According to r2SCAN+rVV10, In16MgSe15 [P3m1] has a calculated largest spacing between adjacent energy levels near the Fermi level of 0.462 eV and a calculated E_gap (HOMO-LUMO) of 0.000 eV.

According to DD-r2SCANH, the F_O defect (site 2 of 2) in LaYCu2O4 [P-3m1] (1 in 16) has a calculated largest spacing between adjacent energy levels near the Fermi level of 2.529 eV, a calculated E_gap (HOMO-LUMO) of 0.828 eV, a total spin magnetic moment of the cell of 1 Bohr magnetons and a largest single-site spin moment (m_max) of 0.239 Bohr magnetons.

At the HSE level, the Mo_Mg defect in wurtzite magnesium telluride [P6_3mc] (1 in 24) (remark: doubtful) shows a calculated largest spacing between adjacent energy levels near the Fermi level of 1.305 eV. In the lab, undoped MgTe (β, wurtzite, P63mc) shows a band gap of 3.49 eV (direct).

At the HSE level, the Sr_Na defect in cubic NaO3Cl (1 in 8) shows a calculated largest spacing between adjacent energy levels near the Fermi level of 5.785 eV, a calculated E_gap (HOMO-LUMO) of 0.128 eV, a total spin magnetic moment of the cell of 1 Bohr magnetons and a largest single-site spin moment (m_max) of 0.073 Bohr magnetons.

At the HISS level, the Hg_Cd defect in Cd2Zn2SSe3 [Amm2] (1 in 8) shows a calculated largest spacing between adjacent energy levels near the Fermi level of 2.160 eV and a calculated E_gap (HOMO-LUMO) of 2.160 eV.

According to HSE, the Va_O^0 defect (site 1 of 3) in CdSnGeO5 [C2/c] (32-atom cell) has a calculated largest spacing between adjacent energy levels near the Fermi level of 2.402 eV and a calculated E_gap (HOMO-LUMO) of 2.402 eV.

According to HSE06+D3(BJ), the Va_Se^0 defect (site 3 of 4) in In8TeS3Se4 [Pm] (32-atom cell) has a calculated largest spacing between adjacent energy levels near the Fermi level of 0.885 eV and a calculated E_gap (HOMO-LUMO) of 0.885 eV.

According to r2SCAN+D4, CdZnSe2 [I-42d] has a calculated largest spacing between adjacent energy levels near the Fermi level of 1.358 eV and a calculated E_gap (HOMO-LUMO) of 1.358 eV. As measured, CdZnSe2 (alloy, F-43m) has a band gap of 2.1 eV (experimental value quoted from Adachi's 2009 compilation).

At the r²SCAN level, Sn substituting for B (site 1 of 2) in Ga3B4P7 [I-4m2] (12.5% Sn) shows a calculated largest spacing between adjacent energy levels near the Fermi level of 0.566 eV and a calculated E_gap (HOMO-LUMO) of 0.000 eV.

According to HSE03, KLaTi2O6 [P4/mmm] has a calculated largest spacing between adjacent energy levels near the Fermi level of 3.048 eV and a calculated E_gap (HOMO-LUMO) of 3.048 eV.

At the HSE level, CsTlBr2 [R-3m] shows a calculated largest spacing between adjacent energy levels near the Fermi level of 4.121 eV and a calculated E_gap (HOMO-LUMO) of 4.121 eV.

According to HSE, a neutral O vacancy (site 2 of 3) in a sheet of CuGeO3 (30-atom cell) (remark: not the ground state; doubtful) has a calculated largest spacing between adjacent energy levels near the Fermi level of 1.847 eV.